Calculated properties

ZrOTe (F-43m) by r2SCAN meta-GGA => heat of formation -0.98 eV/atom
Nb3WS4Se4, sheet by DFT-LDA => heat of formation -0.94 eV/atom
Bi2FeO6Sc (R3, #146) by GGA-PBE => heat of formation -1.77 eV/atom
C2GaTa (P3m1, #156) by PET-OMAD-S (machine-learned potential) => heat of formation 0.37 eV/atom
Hg7S6Se (R3m, #160) by SevenNet-l3i5 (machine-learned potential) => heat of formation -0.15 eV/atom
FeO (Fm-3m), started as I4/mmm by GGA-PBE => heat of formation -0.87 eV/atom; vs observed: formation enthalpy = -272 kJ/mol (powder, tabulated thermochemical value)
SnSO4 (Pnma) by GGA-PBEsol => heat of formation -1.46 eV/atom; vs observed: formation enthalpy = -887 kJ/mol
BiO6Sn2Ti (Fm-3m, #225) by DFT-LDA => heat of formation -1.77 eV/atom
La2NiO6Si (P-1, #2) by r2SCAN meta-GGA (remark: doubtful: it includes the strain energy of another functional's geometry) => heat of formation -3.05 eV/atom
GaIn2P3 (Imm2, #44) by PET-OMAD-S+D3(BJ) (machine-learned potential) => heat of formation -0.22 eV/atom
BaFe2HfO6 (P4/mmm, #123) by r2SCAN meta-GGA (remark: doubtful: it includes the strain energy of another functional's geometry) => heat of formation -2.16 eV/atom
PbSiSn2 (R3m, #160) by DFT-LDA (remark: doubtful: it includes the strain energy of another functional's geometry) => heat of formation 0.23 eV/atom
Y2InN3 (C2/c) by PET-OMat-S (machine-learned potential) => heat of formation -1.10 eV/atom
AuCoIn2Li4 (R3m, #160) by GGA-PBEsol => heat of formation -0.25 eV/atom
inverse perovskite Ca3OPb by r2SCAN meta-GGA => heat of formation -1.78 eV/atom
SiZr (Cmcm, #63) by GGA-PBEsol => heat of formation -0.53 eV/atom; vs observed: SiZr (phase not stated): formation enthalpy = -159 kJ/mol, or -0.824 eV/atom
PbGe3Se4 (Pm) by r2SCAN+rVV10 => heat of formation -0.30 eV/atom
AlMn2P2 (Cmmm, #65) by GGA-PBE => heat of formation -0.03 eV/atom
In8S3Se3Te2 (P3m1, #156) by PET-MAD-S 1.6+D3(BJ) (machine-learned potential) => heat of formation -0.63 eV/atom
BiFe2La2Zn3 (Cmcm, #63) by GGA-PBE => heat of formation -0.22 eV/atom
Sn3Ge2Si (P3m1) by revPBE => heat of formation 0.11 eV/atom
cubic O3W by rSCAN (remark: doubtful: it includes the strain energy of another functional's geometry) => heat of formation -2.25 eV/atom; vs observed: formation enthalpy = -843 kJ/mol, or -2.18 eV/atom (ReO3 type)
Cd4SSe2Te (Pmm2, #25) by rev-vdW-DF2 => heat of formation -0.44 eV/atom
GePdPtSi (Pmn21, #31) by r2SCAN meta-GGA (remark: doubtful: it includes the strain energy of another functional's geometry) => heat of formation -0.53 eV/atom